Calculated properties

| formula | space group | system | method | remark | result | observed |
|---|---|---|---|---|---|---|
| Ni2ZnC | Fm-3m | - | PET-OMat-S (machine-learned potential) | without LO-TO splitting | highest Γ-point phonon frequency 271 1/cm | - |
| Zr2HfO6 | Immm | - | SevenNet-0 (machine-learned potential) | - | E_f -3.4 eV atom⁻¹ | - |
| ordered Si0.5Ge0.25Sn0.25 | P3m1 | at 2 GPa | DFT (r2SCAN) | - | lowest optical-branch frequency at the BZ center (negative for an imaginary mode) 55.47 1/cm | - |
| TaSi3C2Ge2 | P3m1 | at 15 GPa | DFT-PBE | - | DOS within ~0.2 eV of EF 0.247 states/eV per atom | - |
| HgCdSe2 | P3m1 | +4.5% shear strain between [1-100] and [0001] | Stillinger-Weber (force field) | - | strain energy per atom 3.913 meV/atom; τ_shear 0.994 GPa | - |
| PtAsF | - | 2D slab, +0.75% uniaxial strain in its plane, at right angles to a shortest lattice vector | DFT-PBEsol | without LO-TO splitting | highest Γ-point phonon frequency 342 1/cm | - |
| rutile-type TaO2 | - | +1% biaxial strain in the (001) plane | DFT (r2SCAN) | - | volume per atom 12 Å^3/atom | unstrained TaO2 (I41/a): volume = 11.31 Å³/atom (diffraction) |
| CdHgSeTe | P3m1 | - | MACE-MPA-0+D3(BJ) (machine-learned potential) | - | volume per atom 32 Å^3/atom | - |